formula & symmetry & system & method & remark & result & experiment \\
\hline
SnTe (stannous telluride) & R-3m, rhombohedral & free-standing 2D crystal, 3 layers & HSEsol & - & computed band-gap energy 0.2 eV & SnTe (ferroelectric distorted rock salt, 1 unit cell thick, Fm-3m): band gap = 1.5 eV (few layers, film, 0.63 nm, (001) face, 4.7 K, scanning tunneling spectroscopy) \\
LaYAl₂O₆ & R32, rhombohedral & - & vdW-DF-cx & - & computed largest energy gap near the Fermi level 4.551 eV; computed electronic gap between occupied and empty levels 4.551 eV & - \\
γ-Nb₄N₃ & I4/mmm, tetragonal & - & PET-OMAD-S (machine-learned potential) & - & volume 12 A^3/atom & - \\
ordered Ga₁.₅Al₀.₅NP & Cm, monoclinic & - & r²SCAN & - & computed largest energy gap near the Fermi level 0.729 eV; computed electronic gap between occupied and empty levels 0.729 eV & - \\
ordered LiCl₀.₅Br₀.₅ & P4/mmm, tetragonal & - & GGA-PBE & - & computed smallest valence-to-conduction band gap at the same k-point 5.487 eV & - \\
SnO & Pmn21 & - & rev-vdW-DF2 & - & computed band-gap energy 1.4 eV & SnO (P4/nmm): band gap = 0.7 eV \\
Ge₂SiN₄ & Cc, monoclinic & Nᵢ⁰, 28-atom cell & HSE06@PBE & doubtful & computed largest energy gap near the Fermi level 1.501 eV & - \\
Na₂HCl & - & (11-20)-oriented film, about 7 Å thick ({110} on the underlying cubic axes), with Br for the outermost Cl & HSEsol & - & ionization potential 5.8 eV & - \\